{"compound": "orthorhombic Al1 Cu1 Mo1 Ni1", "space_group": "Pmmm, No. 47", "system": "under biaxial strain of +0.5% in the (001) plane", "method": "DFT (PBEsol)", "cell volume per atom [A^3/atom]": 12.9}
{"compound": "In2BAlN4", "space_group": "I-4", "method": "DFT (PBEsol)", "crystallographic density Dx [g cm⁻³]": 6.042, "mean nearest-neighbour distance [angstrom]": 1.783, "unit cell dimension a [angstrom]": 4.564, "unit cell dimension c [angstrom]": 8.534, "mean bond length between the B site and its 4 nearest neighbours [angstrom]": 1.606}
{"compound": "ZnO", "space_group": "F-43m", "system": "+1% biaxial strain in the (111) plane", "method": "RPBE", "remark": "without LO-TO splitting", "maximum zone-center phonon frequency (no LO-TO splitting) [cm^-1]": 336, "expt.": "unstrained ZnO (P63mc): highest zone-centre phonon = 551.7 cm⁻¹ (single crystal, 10 K, inelastic neutron scattering)"}
{"compound": "ordered GaTe0.25Se0.5S0.25", "system": "freestanding sheet", "method": "DFT (PBEsol)", "remark": "doubtful", "valence band maximum below the vacuum level [eV]": 5.22}
{"compound": "trigonal Al1 B1 N3 Sc1", "space_group": "P3m1, No. 156", "method": "DFT (PBEsol)", "remark": "doubtful", "hole conductivity effective mass (directional harmonic mean) [m_e]": 1.470}
{"compound": "Ta2O5", "space_group": "Cmmm", "method": "DFT-LDA", "calculated energy gap [eV]": 2.07, "expt.": "Ta2O5 (phase not stated): band gap = 3.9 eV"}
{"compound": "Mg1 O2 Sn1", "system": "freestanding sheet, both in-plane lattice constants changed by -2%", "method": "DFT (PBE)", "strain energy per atom [meV per atom]": 3.765, "mean in-plane 2D stress (positive = tensile) [N/m]": -1.916}
{"compound": "cubic Ca1 Li2", "space_group": "Fd-3m, No. 227", "system": "under 1.5 GPa", "method": "AM05", "mean density of states in a window of roughly ±0.2 eV centred on EF [states/eV per atom]": 0.805}
{"compound": "cubic Laves phase HfNi2", "method": "r2SCAN meta-GGA", "cell volume per atom [A^3/atom]": 13.5, "expt.": "volume = 13.72 Å³/atom (diffraction)"}
{"compound": "rhombohedral Co1 Li2 Mn3 O8", "space_group": "R3m, No. 160", "system": "under biaxial strain of +1% in the (0001) plane", "method": "PBEsol+U", "largest local magnetic moment (spin contribution) [Bohr magnetons]": 3.064}
{"compound": "trigonal Ge2 Pd3 Pt2 Si3", "space_group": "P3m1, No. 156", "system": "under 5 GPa", "method": "DFT (PBEsol)", "calculated energy gap [eV]": 0.00}
{"compound": "monoclinic Ni1 Pd1 Si2", "space_group": "P21/m, No. 11", "method": "DFT (PBEsol)", "cell volume per atom [A^3/atom]": 13.2}
{"compound": "trigonal Mo1 P3 Ta1 Ti1", "space_group": "P3m1, No. 156", "method": "DFT (PBE)", "mean density of states in a window of roughly ±0.2 eV centred on EF [states/eV per atom]": 0.385}
{"compound": "In1 Sb3 Se2 Te4", "system": "freestanding sheet, -0.75% in-plane uniaxial strain perpendicular to the shortest lattice vector", "method": "DFT (PBE)", "unit cell dimension a [angstrom]": 4.226, "cell parameter along the b axis [angstrom]": 7.294, "mean nearest-neighbour distance [angstrom]": 2.918, "distance between the outermost atomic planes [angstrom]": 7.044, "minimum distance from Sb to its nearest neighbors [angstrom]": 2.890, "maximum distance from Sb to its first-shell neighbors [angstrom]": 3.182}
{"compound": "cubic C5 Si3", "space_group": "P-43m, No. 215", "method": "DFT-LDA", "hole conductivity effective mass (directional harmonic mean) [m_e]": 0.481}
{"compound": "tetragonal Ge1 Mo1 Si3 Ta1", "space_group": "P4mm, No. 99", "method": "DFT (PBEsol)", "mean density of states in a window of roughly ±0.2 eV centred on EF [states/eV per atom]": 0.236}
{"compound": "titanium mononitride", "system": "(001) biaxial strain, ε∥ = -4.5%, ε⊥ = 0", "method": "MEAM (force field)", "lowest zone-centre optic mode frequency (negative when imaginary) [cm^-1]": 373.2}
{"compound": "Ge3Si", "space_group": "P63mc", "system": "+1.5% shear strain between [0001] and [1-100]", "method": "DFT (PBEsol)", "remark": "doubtful: the gap is so narrow that the bands may be crossed or inverted", "calculated direct gap Eg,dir [eV]": 0.183}
{"compound": "orthorhombic Ba1 Hf2 O6 Pb1", "space_group": "Pmm2, No. 25", "method": "PBE+U", "remark": "doubtful", "hole conductivity effective mass (directional harmonic mean) [m_e]": 1.516}
{"compound": "C14 ScFe2", "space_group": "P63/mmc, No. 194", "system": "magnetic ordering: ferromagnetic", "method": "r2SCAN meta-GGA", "net magnetization [μ_B/atom]": 1.04, "expt.": "ScFe2 (P63/mmc): net moment = 0.773 μB/atom (at 4 K, from magnetisation isotherms, on a powder)"}
{"compound": "orthorhombic ordered In0.5Ga0.5P", "space_group": "Pmn21, No. 31", "system": "uniaxially strained by -2% along [100]", "method": "DFT (PBEsol)", "unit cell dimension a [angstrom]": 3.909, "cell parameter along the b axis [angstrom]": 8.023, "unit cell dimension c [angstrom]": 5.703, "crystallographic density Dx [g cm⁻³]": 4.577, "mean nearest-neighbour distance [angstrom]": 2.392, "minimum distance from In to its nearest neighbors [angstrom]": 2.507}
{"compound": "triclinic B2 Ir1 Mn1 P2", "space_group": "P1, No. 1", "system": "under 4 GPa", "method": "PET-OMat-S (machine-learned potential)", "remark": "doubtful: this method may have relaxed the cell to another structure than the given one", "cell volume per atom [A^3/atom]": 11.1}
{"compound": "orthorhombic Al3 Co1 Cu1 Ru1", "space_group": "Amm2, No. 38", "system": "uniaxially strained by +1.2% along [100]", "method": "DFT (PBE)", "mean density of states in a window of roughly ±0.2 eV centred on EF [states/eV per atom]": 0.443, "DOS spin polarization near EF [%]": -9.77, "largest local magnetic moment (spin contribution) [Bohr magnetons]": 0.489, "strain energy per atom [meV per atom]": 0.732, "uniaxial stress (tension positive) [GPa]": 1.685}
{"compound": "tetragonal ordered K0.5Li0.5Au", "space_group": "P4/mmm, No. 123", "system": "under 2 GPa", "method": "PBEsol+D3(BJ)", "mean density of states in a window of roughly ±0.2 eV centred on EF [states/eV per atom]": 0.239}